DFT results

r2SCAN+rVV10 run on hexagonal close-packed Ag, neutral vacancy, 36-atom cell (remark: doubtful: the k-mesh, or the interpolation on it, may be too coarse) finished: density of states N(E) averaged over approximately EF ± 0.4 eV = 0.281 states/eV per atom
r2SCAN+D4 run on NaLi3H4 [Pm-3m] finished: mean atomic volume = 9.6 Å3/atom
PBE run on LaIr2 intermetallic [Fd-3m, cubic], neutral lanthanum vacancy, 24-atom cell, Ir-rich finished: defect formation energy = 1.03 eV
RPBE+D3 run on GeSSe [P3m1, trigonal] finished: G_VRH = 22.63 GPa, polycrystalline Young's modulus (Hill) = 56.03 GPa, elastic tensor component C11 = 131.2 GPa, elastic tensor component C12 = 36.96 GPa, elastic tensor component C13 = 10.30 GPa, elastic tensor component C33 = 30.22 GPa
PBEsol run on InB2P3 [Imm2], (100) surface, 5.1 Å film finished: average distance from each atom to its closest neighbor = 2.044 Å, film thickness (nucleus to nucleus) = 4.151 Å, shortest interatomic contact = 1.924 Å
r2SCAN run on TiWO4 [I-4m2], (100) surface, 5.8 Å film finished: density of states N(E) averaged over approximately EF ± 0.2 eV = 0.464 states/eV per atom
LDA run on ZrTiO4 [Cmmm] finished: calculated bandgap = 2.12 eV; vs measured: ZrTiO4 (alloy, Pbcn): band gap 3.65 eV (diffuse reflectance at room temperature)
GFN1-xTB (tight binding) run on zinc-blende Si0.5Ge0.5 finished: mean atomic volume = 23.1 Å3/atom